Computed values

1. MgAg6Cl8 in Fm-3m, -0.8% biaxial strain in the (110) plane: PBEsol V/N 21 Å³/atom
2. ordered ZnSe0.5Te0.5 in P3m1: revPBE conduction-band effective mass 0.09 m_e
3. Al2NP in P3m1: PBE (remark: without LO-TO splitting) top zone-centre optical mode 632 cm-1
4. In3AsSb2 in Imm2, +2.25% biaxial strain in the (001) plane: PBEsol (remark: without LO-TO splitting) top zone-centre optical mode 202 cm-1
5. MgCd2Zn3O6 in P3m1, -1% biaxial strain in the (0001) plane: LDA elastic strain energy 1.433 meV atom⁻¹, ⟨σ∥⟩ (tension positive) -1.740 GPa
6. RuNi2Ge6 in P-3m1: LAK formation energy from the elements 0.0 eV atom⁻¹
7. CdHg4Te5 in I-4m2: MACE-MPA-0+D3(BJ) (machine-learned potential) formation energy from the elements -0.1 eV atom⁻¹
8. SiO2 in I41/amd, +3% biaxial strain in the (100) plane: PBEsol (remark: without LO-TO splitting) top zone-centre optical mode 954 cm-1; vs lab value: unstrained SiO2 (P42/mnm): highest zone-centre phonon = 966.2 cm⁻¹ (Raman)